Computed values

When YAgMgCa (F$\bar{4}$3m) (+3.6% uniaxial deformation along [110], cell otherwise fixed) is calculated with r2SCAN meta-GGA, the mean density of states in a window of roughly ±0.2 eV centred on E$_{F}$ is 0.760 states/eV per atom, the mean Fermi speed is 4.563 10⁵ m/s, the energy difference ΔE with respect to the unstrained lattice is 7.524 meV/atom and the uniaxial stress (+ tensile, − compressive) is 2.482 GPa.
We ran r2SCAN meta-GGA on SrNiSi2 (R3m) and found that its a-axis lattice constant is 3.912 Å, its c lattice constant is 17.46 Å, its mass density is 4.359 g/cc and its avg. NN distance r$_{NN}$ is 2.540 Å.
When HfAg5 (P4/mmm) (-1% biaxial strain in the (001) plane) is calculated with MACE-MPA-0 (machine-learned potential), the V/N is 18.6 Å^3/atom.
When AgCuLa$_{2}$Cd$_{2}$P$_{4}$ (Cm) is calculated with r2SCAN+rVV10, the reciprocal of the direction-averaged inverse hole effective mass is 0.299 m0.
We ran DFT (PBEsol) on VTl$_{3}$Se$_{4}$ (I$\bar{4}$3m) and found that its E$_{form}$ is -0.48 eV atom⁻¹.
In the lab, Y2S3 (P21/m) shows a volume of 23.57 Å³/atom (293 K, diffraction). We ran r2SCAN meta-GGA on Y$_{2}$S$_{3}$ (P$\bar{3}$m1) and found that its V/N is 23.5 Å^3/atom.
When CsIrS₂ (R3̄m) is calculated with SOGGA, the Debye temperature Θ$_{D}$ from the average sound velocity is 295.7 K.
We ran DFT (PBEsol) on Br₂ILi (C2/m) and found that its a-axis lattice constant is 7.196 Å, its b-axis length is 4.183 Å, its c lattice constant is 8.466 Å, its mass density is 4.022 g/cc, its avg. NN distance r$_{NN}$ is 2.717 Å and its mean Li–neighbor distance (6 nearest neighbors) is 2.746 Å.